When a neutral vacant carbon site (Va_C) (site 2 of 3) in Pb2Si3C5 (space group C2) (30-atom cell, from the pure elements) is calculated with AM05 (remark: doubtful: it includes the strain energy of another functional's geometry), the formation energy is 0.86 eV.
When a (010) slab of indium gallium aluminum phosphide (InGaAlP3) (space group Cm) (5.9 Å film) is calculated with r²SCAN, the mean distance to the nearest neighbour is 2.366 Å, the distance between the film's outermost nuclei is 4.485 Å and the shortest distance between two atoms is 2.308 Å.
We ran r²SCAN on a substitutional cobalt impurity at the ruthenium site (Co_Ru) in marcasite-type ruthenium diphosphide (space group Pnnm) (25% Co) and found that its theoretical gap between filled and empty levels is 0.126 eV.
When a substitutional magnesium impurity at the indium site (Mg_In) (site 2 of 2) in indium gallium aluminum phosphide (In2GaAl2P5) (space group Cm) (1 in 6) is calculated with GGA-PBE, the lattice constant a is 13.30 Å, the lattice constant b is 3.979 Å, the lattice constant c is 9.848 Å, the mean distance from the doped site to its 4 nearest neighbours is 2.518 Å and the change in volume per atom is -0.513 %.
When In2AlGaO6 (space group Pm) is calculated with MACE-MPA-0 (machine-learned potential), the bulk modulus is 167 GPa.
When the CoNiGeSi (110) surface (space group Pmm2) (6.7 Å film) is calculated with LDA (remark: doubtful: it includes the strain energy of another functional's geometry), the surface energy is 1.36 J/m².
When the (100) surface of LaNi2SnSi (space group I4mm) (8.5 Å film) is calculated with GGA-PBE, the density of states within about 0.2 eV of the Fermi level is 0.656 states/eV per atom.
We ran MACE-MPA-0 (machine-learned potential) on indium gallium aluminum oxide (InGaAl2O6) (space group Cm) and found that its formation energy is -2.46 eV per atom.
When neutral interstitial carbon (C_i) in ordered Hf0.5Ti0.5Si2 (space group F222) (36-atom cell, from the pure elements) is calculated with GGA-PBEsol, the formation energy is 1.89 eV.
When NbSiC2 (space group Cm) is calculated with r²SCAN, the density of states within about 0.4 eV of the Fermi level is 0.318 states/eV per atom.
We ran LDA on niobium tungsten rhenium sulfide (NbWReS6) (space group Cm) (remark: doubtful: it includes the strain energy of another functional's geometry) and found that its formation energy is -1.03 eV per atom.
We ran GGA-PBE on ZrTiO4 (space group Pmn21) and found that its theoretical widest gap near the Fermi level is 3.290 eV and its theoretical gap between filled and empty levels is 3.290 eV. Measurements on ZrTiO4 (alloy, Pbcn) find a band gap of 3.65 eV (diffuse reflectance at room temperature).
We ran PET-OMat-S (machine-learned potential) on the Zintl phase sodium thallide (001) surface (17.3 Å film) and found that its surface energy is 0.32 J/m².
When a neutral Mg-on-In antisite in MgIn2Se4 (space group R-3m) (28-atom cell) is calculated with rev-vdW-DF2 (remark: doubtful: the moment doesn't fit the electron count, so bands are partly filled on this k-mesh), the net spin moment of the cell is 0.778 μB and the largest spin moment on one atom is 0.100 μB.
We ran GGA-PBE on the (11-20) surface of Rb2PdC2 (space group P-3m1) (10.7 Å film) and found that its electron affinity is 0.46 eV.
We ran revTPSS on tantalum niobium silicide (Ta2NbSi6) (space group C222) (remark: doubtful: it includes the strain energy of another functional's geometry) and found that its formation energy is -0.65 eV per atom.